First-principles data

γ-trisilicon tetranitride, applied [001]–[110] shear of +3.6% | r2SCAN (remark: without LO-TO splitting) | highest-frequency Γ mode without LO–TO splitting 986 cm^-1 [experiment: unstrained Si3N4 (P63/m): highest zone-centre phonon 1047 cm⁻¹ (Raman)]
GaAlN2 (space group Pmmn), -3% biaxial strain in the (100) plane | MN12-SX | calculated smallest valence-to-conduction band gap at the same k-point 4.158 eV
diamond-cubic germanium | r2SCAN (remark: without LO-TO splitting) | highest-frequency Γ mode without LO–TO splitting 296 cm^-1 [experiment: highest zone-centre phonon 300.7 cm⁻¹ (diamond, single crystal, 298 K, Raman scattering)]
As$_{4}$HgIn$_{4}$Se (space group R3m, no. 160) | r2SCAN+D3(BJ)-ATM (remark: doubtful: it includes the strain energy of another functional's geometry) | ΔE$_{f}$ -0.36 eV atom⁻¹
MgVGe (space group P4/nmm), at 4 GPa | HSE12s+SOC | volume 15.9 Å^3/atom
S$_{3}$SeTiV (space group Cm, no. 8) | HSE06 | magnetic moment 0.19 μ_B/atom
CHfMo (space group Fmmm, no. 69) | PBEsol | resistivity ρ at 300 K 42.2 uOhm cm
CaAl2TiO6 (space group R3) | PBEsol (remark: doubtful) | directionally averaged hole effective mass (harmonic mean) 2.041 m₀